DFT results

Within HSE06 hybrid DFT, the magnesium bismuth nitride Mg2BiN (space group R-3m, No. 166) is found to have an electronic density of states near the Fermi level (within about 0.2 eV) of 0.088 states/eV per atom.
Li3Hg2In3Se3S5 (space group P1) was studied in HLE16, where its direction-averaged hole mass mh (harmonic mean) equals 0.848 m_0.
Within r2SCAN meta-GGA, a neutral copper interstitial in Ni2MgAsO6 (space group R3, No. 146) (supercell size: 40 atoms) (remark: doubtful) is found to have a maximum change in position of a host atom of 0.269 angstrom.
La substituting for Sc in Sc3O (space group R-3c) (1 in 24) was studied in r2SCAN meta-GGA, where its ΔE_sub equals 0.82 eV.
An aluminum dopant on a gallium site in gallium(II) sulfide (space group R-3m, No. 166) (Al doping level: 25%) was studied in DFT-LDA, where its calculated maximum gap around the Fermi energy equals 1.194 eV and its calculated occupied-unoccupied gap equals 1.194 eV. Measurements on GaS (3-layer polytype, R-3m) find a band gap of 2.55 eV (film, room-temperature photoluminescence).
A film, in (110) orientation, of cesium thallium manganese chloride Cs2TlMnCl6 (roughly 8 angstroms thick, using the ordered phase's crystallographic axes, outermost chlorine atoms replaced by iodine) was studied in DFT (PBEsol), where its electron work function equals 5.23 eV.
Within r2SCAN meta-GGA, a zinc dopant on a gallium site (site 3 of 3) in HfNi6Ga6 intermetallic (space group C2/m, No. 12) (1 out of 12) is found to have an electronic density of states near the Fermi level (within about 0.4 eV) of 0.552 states/eV per atom.
Within PET-OMAD-S (machine-learned potential), strontium nitride hydride (space group Fd-3m, No. 227) is found to have a polycrystalline shear modulus in the Voigt-Reuss-Hill approximation of 38.09 GPa, a Young's modulus E in the Hill approximation of 89.48 GPa, a second-order elastic constant C11 of 86.19 GPa, a second-order elastic constant C12 of 25.63 GPa, a second-order elastic constant C44 of 44.42 GPa and a Poisson's ratio (Voigt–Reuss–Hill average) of 0.174.